First-principles data

According to DFT-HSE06, Ba3Ta2O8 (space group R-3m) has a calculated band gap of 6.06 eV.
According to r2SCAN+rVV10, V2InN (space group P6_3/mmc, #194) (keeping the Ti2InN lattice) has a calculated band gap of 0.00 eV.
According to DFT (LDA), NaTlIn2Cl4 (space group P2/m, #10) (remark: doubtful: it includes the strain energy of another functional's geometry) has a formation energy of -1.12 eV/atom.
According to DFT-r2SCAN, FeB-type TiSi (space group Pnma, #62) has a lattice constant a of 6.504 Å, a lattice constant b of 3.635 Å, a lattice constant c of 4.987 Å, a density of 4.279 g/cm³ and a mean distance to the nearest neighbour of 2.476 Å. Experiment gives TiSi (Pnma) a = 6.55, b = 3.64, c = 4.99 Å (published cell of synthetic TiSi, on the paper's own axes) and a density of 4.32 g/cm³ (X-ray).
According to DFT-HSE06, antiperovskite La3AlC has a calculated band gap of 0.00 eV.
At the HSE03 level, HfTiMnPt (space group P4mm, #99) shows a volume of 15.6 Å³/atom.
According to DFT-PBEsol, Li2BaAsP (space group I4mm) has an elastic constant C44 of 45.10 GPa, a Poisson's ratio (Hill average) of 0.160, a longitudinal speed of sound in a polycrystal of 4.816 km/s, a transverse speed of sound in a polycrystal of 3.065 km/s and an elastic Debye temperature of 367.9 K.
At the DFT-HSE06 level, ScNaSe2 (space group R3m) shows a calculated band gap of 2.40 eV.
According to MS1, Ta2MoSe4Te2 (space group P3m1, #156) (ε_[11-20] = -3.6%, uniaxial) has a density of states within about 0.2 eV of the Fermi level of 0.595 states/eV per atom.
At the DFT-r2SCAN level, CmNi2 (space group Fd-3m, #227) (remark: not the ground state) shows a lowest optical phonon at the zone centre (negative if imaginary) of 102.0 cm⁻¹.
According to B1WC, Ra2LaBiO6 (space group R-3, #148) has a calculated smallest direct gap of 3.591 eV.
According to DFT-r2SCAN, SrGe4O9 (space group C2, #5) has a mean distance from the Sr site to its 7 nearest neighbours of 2.601 Å.